InAl3P2SbAs (space group Cm, monoclinic); AM05; hole mass (harmonic mean over directions) 0.406 m_e; highest zone-centre vibration of the computed cell 386.4 cm⁻¹
BaPb2V6O18 (space group C2, monoclinic); r2SCAN meta-GGA; volume 15 Å³/atom
MgAgGaSe2S (space group P1, triclinic); DFT (PBEsol); volume 24 Å³/atom
RbSeO4 (space group P-1, triclinic), on the lattice of KSeO4; HSE06 hybrid DFT; lowest optical phonon at the zone centre (negative if imaginary) 40.77 cm⁻¹
CaAuAs (space group P-6m2, hexagonal), +1.5% uniaxial strain along [1-100]; HSE06 hybrid DFT; volume 23 Å³/atom
CaCuO2 (space group P4/mmm, tetragonal), +0.8% biaxial strain in the (110) plane; DFT (PBEsol); volume 12 Å³/atom
ZrAuGaSn (space group P-1, triclinic); HSE06 hybrid DFT; volume 19 Å³/atom
MnGe (space group P6/mmm, hexagonal), on the lattice of MnSn; DFT (PBEsol); net moment 1.1 μB/atom; vs experimental value: unstrained MnGe (cubic B20 (FeSi type), P213): saturation moment per atom 1 μB (ceramic, high-field magnetisation)
Al4GaP4As (space group Imm2, orthorhombic); evGW0@r2SCAN; calculated smallest direct gap 2.495 eV
SiSSe (space group C2/m, monoclinic), at 1 GPa; TASK; calculated smallest direct gap 3.866 eV
Ga3NAs2 (space group P3m1, trigonal), +1.2% biaxial strain in the (10-10) plane; MACE-MPA-0 (machine-learned potential); lowest optical phonon at the zone centre (negative if imaginary) 56.01 cm⁻¹
LaYCN2O2 (space group P3m1, trigonal), at 5 GPa; HSE06 hybrid DFT; calculated band gap 5.2 eV